## Y<sub>8</sub>PSe<sub>4</sub>S<sub>3</sub> (space group #166)
optB88-vdW results
DOS near E<sub>F</sub> (about ±0.4 eV): 0.387 states/eV per atom

## Sn2NiF6, sheet
LDA+U results
maximum spin magnetic moment on a single atom: 1.732 Bohr magnetons

## Nb<sub>2</sub>V<sub>3</sub>Mo<sub>2</sub>(10-11) surface (space group #166), thickness t = 11.2 Å
DFT (PBEsol) results
DOS near E<sub>F</sub> (about ±0.2 eV): 1.093 states/eV per atom

## NaBC(11-20) surface (space group #194), thickness t = 8.4 Å
DFT-LDA results
remark: doubtful: it includes the strain energy of another functional's geometry
surface energy σ: 1.7 J/m²

## HgIn<sub>2</sub>PbCl<sub>4</sub>(010) surface (space group #12), thickness t = 6.5 Å
DFT (PBEsol) results
surface energy σ: 0.2 J/m²

## LaScNiP2 (space group P63mc), (10-10) surface, 6.9 Å film
HISS+SOC results
computed band gap E<sub>g</sub>: 0.0 eV

## CuCo<sub>2</sub>Te<sub>4</sub> (space group #141), neutral copper interstitial, 28-atom cell, μ<sub>i</sub> = μ<sub>i</sub>(pure element)
PET-OMat-S (machine-learned potential) results
ΔE<sub>f</sub>: 0.9 eV

## Y8P3Se4S (space group R-3m), neutral Y vacancy (next to 2 P, 1 S and 3 Se), 32-atom cell
MVS results
DOS near E<sub>F</sub> (about ±0.4 eV): 0.303 states/eV per atom

## Y<sub>2</sub>Se<sub>2</sub>Te(010) surface (space group #71), thickness t = 8.4 Å
HSE06 hybrid DFT results
computed smallest direct gap: 2.547 eV

## Sc<sub>3</sub>RuGa<sub>3</sub>Ge<sub>2</sub> (space group #157), titanium at the scandium position, 1-in-9 replacement
OFR2 results
remark: doubtful: it includes the strain energy of another functional's geometry
substitution energy: 0.9 eV

## Ga<sub>6</sub>P<sub>4</sub>AsSb (space group #156), neutral phosphorus vacancy defect (site 4 of 4), 36-atom simulation cell
r2SCAN meta-GGA results
computed energy gap between occupied and unoccupied states: 0.000 eV

## Ir4Cu3O12 (space group Im-3), Fe substituting for Ir, 1 in 8
r2SCAN meta-GGA results
DOS near E<sub>F</sub> (about ±0.4 eV): 0.484 states/eV per atom
spin polarisation of the electronic states near the Fermi level: -3.97 %
net spin magnetisation per cell: 10.27 Bohr magnetons
maximum spin magnetic moment on a single atom: 3.859 Bohr magnetons

## SrCaIrPtSn<sub>4</sub> (space group #38)
SevenNet-l3i5 (machine-learned potential) results
Voigt–Reuss–Hill shear modulus: 14.59 GPa
Young's modulus (Voigt–Reuss–Hill average): 40.45 GPa
maximum zone-centre vibrational frequency of the computational cell: 144.7 cm^-1
enthalpy of mixing ΔH<sub>mix</sub> from the Amm2 end members Sr<sub>2</sub>IrPtSn<sub>4</sub> and Ca<sub>2</sub>IrPtSn<sub>4</sub>: -0.953 meV/atom
Hill-averaged Poisson ratio: 0.386
isotropic aggregate V<sub>P</sub>: 3.053 km/s

## Mg2C3 (space group Pnnm)
HSE06 hybrid DFT results
a: 5.265 angstrom
b-axis lattice constant: 6.399 angstrom
c-axis length: 3.720 angstrom
ρ<sub>calc</sub>: 2.243 g cm⁻³
average nearest-neighbour interatomic distance: 1.668 angstrom
closest atom–atom distance: 1.319 angstrom
observed: a = 5.279 Å (powder X-ray diffraction, on the paper's own axes), density 2.204 g/cm³ (X-ray)

## NbSnS<sub>2</sub>Se<sub>2</sub> (space group #2)
HSE06+D3(BJ) results
DOS near E<sub>F</sub> (about ±0.4 eV): 0.289 states/eV per atom

## CsCl-type VRu
r2SCAN meta-GGA results
DOS near E<sub>F</sub> (about ±0.4 eV): 1.576 states/eV per atom

## Nb<sub>2</sub>Sn(001) surface (space group #139), thickness t = 4.5 Å
DFT (PBEsol) results
vacuum work function: 3.6 eV

## Hf<sub>2</sub>VS<sub>4</sub>Se<sub>2</sub> (space group #164), neutral vanadium vacancy defect, 36-atom simulation cell
r²SCAN+D3(BJ) results
mean outward displacement of first-shell atoms from the defect site: -0.037 angstrom
max. displacement of host atoms: 0.115 angstrom

## BaTeSe (space group Imm2), neutral Se-on-Te antisite (4-fold site), 36-atom cell, from the pure elements
r²SCAN+D4 results
ΔE<sub>f</sub>: 0.2 eV

## Hf<sub>3</sub>Te (space group #1), selenium at the tellurium position, 1-in-8 replacement
DFT (PBEsol) results
substitution energy: -0.8 eV

## Ta<sub>3</sub>Al<sub>2</sub>C (space group #213), nitrogen at the carbon position, 1-in-4 replacement
PET-MAD-S 1.6 (machine-learned potential) results
substitution energy: -1.3 eV

## Y5AgIn4 (space group P4/mmm), (101) surface, 10.5 Å film
DFT (PBEsol) results
DOS near E<sub>F</sub> (about ±0.2 eV): 1.010 states/eV per atom

## TaW₂ReSe₈ (space group Pmm2)
DFT-LDA results
computed band gap E<sub>g</sub>: 0.0 eV

## Mn<sub>2</sub>Au<sub>3</sub>Al(110) surface (space group #99), thickness t = 4.8 Å
MACE-MPA-0 (machine-learned potential) results
surface energy σ: 0.7 J/m²